Calculated properties

orthorhombic SbSeI (antimony selenide iodide) (Pnma) was studied in PBE, where its highest zone-center phonon frequency with LO-TO splitting equals 213 1/cm.
Within vdW-DF3-opt2, monoclinic AlBr3 (aluminium tribromide) (P21/c) is found to have a formation enthalpy of -1.08 eV/atom. Measurements on AlBr3 (P21/c) find a formation enthalpy of -122.16 kcal/mol, or -1.3243 eV/atom (298 K).
fluorite cadmium difluoride (Fm-3m) was studied in r2SCAN, where its energy of cohesion equals 3.41 eV/atom. Experiment gives it a cohesive energy of 3.32 eV per atom (heats of formation).
monoclinic sodium nickel dioxide was studied in rev-vdW-DF2, where its lattice parameter along the a axis equals 5.415 Å, its lattice constant b equals 2.846 Å, its c-axis lattice parameter equals 5.552 Å and its interaxial angle β equals 111.14 deg. Experimentally, it has a = 5.321, b = 2.844, c = 5.582 Å (powder diffraction, on the paper's own axes).
tetragonal Hg6Cs2S7 (P42nm) was studied in BLYP, where its lattice parameter along the a axis equals 14.797 Å and its c-axis lattice parameter equals 4.374 Å. As measured, it has a = 14.063, c = 4.189 Å (tetragonal, 215 K).
stannite copper zinc tin selenide was studied in LDA, where its lattice parameter along the a axis equals 5.597 Å and its c-axis lattice parameter equals 11.189 Å. Experiment gives it a = 5.681, c = 11.34 Å (stannite, 300 K).
B20 cobalt monosilicide was studied in optB88-vdW, where its spin magnetic moment μS on the cobalt atom equals 0.00 μ_B.
Within MS2, full-Heusler MnRh2Ge is found to have a spin magnetic moment μS on the rhodium atom of 0.57 μ_B and a spin magnetic moment μS on the manganese atom of 3.72 μ_B.
chalcopyrite CuGaSe2 (I-42d) (on the r2SCAN structure) was studied in HSE06 with spin-orbit coupling, where its calculated bandgap energy equals 1.29 eV. When it is measured, the band gap is 1.7 eV (chalcopyrite, direct).
Within rVV10, orthorhombic KCN (potassium cyanide) (Pmmn) is found to have a formation enthalpy of -0.38 eV/atom. Experimentally, KCN (Fm-3m) has a formation enthalpy of -113 kJ/mol, or -0.39 eV/atom (298 K).
chalcopyrite silver gallium disulfide (I-42d) (at the r2SCAN geometry) was studied in r²SCAN0, where its calculated smallest direct gap equals 3.22 eV. When it is measured, the band gap is 2.73 eV (chalcopyrite, 300 K).
diamond (carbon) was studied in LAK, where its lattice parameter along the a axis equals 3.573 Å. In the lab, it shows a = 3.57 Å (diamond, natural diamond).
Within PBEsol, cubic Laves phase Co2Zr is found to have a total magnetic moment per atom of 0.00 Bohr magnetons per atom.
AlB2-type YB2 (P6/mmm) was studied in rev-vdW-DF2, where its volume per atom equals 12.0 Å³/atom. Measurements on it find a volume of 11.98 Å³/atom (diffraction).
Within DD-r²SCANH with spin-orbit coupling, tetragonal Ag2KPS4 (I-42m) (at the r2SCAN geometry) is found to have a calculated bandgap energy of 2.83 eV. In the lab, it shows an optical gap of 2.92 eV (at an unstated temperature, from a Tauc plot).
Within BEEF-vdW, CsCl-type TlBr (Pm-3m) is found to have a polycrystalline shear modulus G of 7.28 GPa, an isotropic modulus of elasticity E of 19.0 GPa, an isotropic Poisson ratio ν of 0.304, a C11 of 32.3 GPa, a C12 of 8.0 GPa and a C13 of 8.0 GPa. Experiment gives TlBr (Pm-3m) a shear modulus of 8.79 GPa (CsCl type, single crystal, 300 K, Hill average of single-crystal constants, ultrasonic pulse), a Young's modulus of 23 GPa, a Poisson's ratio of 0.323 (CsCl type, single crystal, 298 K, Hill average of single-crystal constants, ultrasonic pulse), a C11 of 37.8 GPa (cubic, single crystal, 293 K) and a C12 of 14.58 GPa (cubic, single crystal, 298 K).
Within r2SCAN, tetragonal SnGa4Ba4Se12 (P-421c) is found to have an energy of cohesion of 3.92 eV/atom.
cubic double perovskite barium magnesium tungstate was studied in PBEsol, harmonic, on the crystal relaxed again in that (remark: without LO-TO splitting), where its highest Γ-point phonon frequency equals 806 1/cm. Measurements on it find a highest zone-centre phonon of 812 cm⁻¹ (powder, Raman).
fcc elemental lead was studied in SCAN, where its C33 equals 53.0 GPa, its C44 equals 18.4 GPa and its C66 equals 18.4 GPa. As measured, Pb (Fm-3m) has a C44 of 14.98 GPa (fcc, single crystal, 296 K).
Within HSE06, cubic NiO (nickelous oxide) (Fm-3m) (remark: without LO-TO splitting) is found to have a highest Γ-point phonon frequency of 381 1/cm. In experiments on it, the highest zone-centre phonon is 399 cm⁻¹ (at room temperature, by infrared reflectivity, on a single crystal).
manganosite (manganous oxide) was studied in HSEsol, where its TO phonon frequency at Γ equals 259 1/cm. Experiment gives it a zone-centre TO phonon of 268 cm⁻¹ (298 K, infrared absorption).
chalcopyrite copper indium ditelluride was studied in PBE0, where its calculated smallest direct gap equals 1.63 eV. Experiment gives it a band gap of 0.95 eV (chalcopyrite, 298 K).
Ru2MnGe (Fm-3m) was studied in r²SCAN+rVV10, where its volume per atom equals 13.2 Å³/atom.
zinc-blende boron nitride was studied in r²SCAN0 (remark: without LO-TO splitting), where its highest Γ-point phonon frequency equals 1085 1/cm. As measured, it has a highest zone-centre phonon of 1054 cm⁻¹.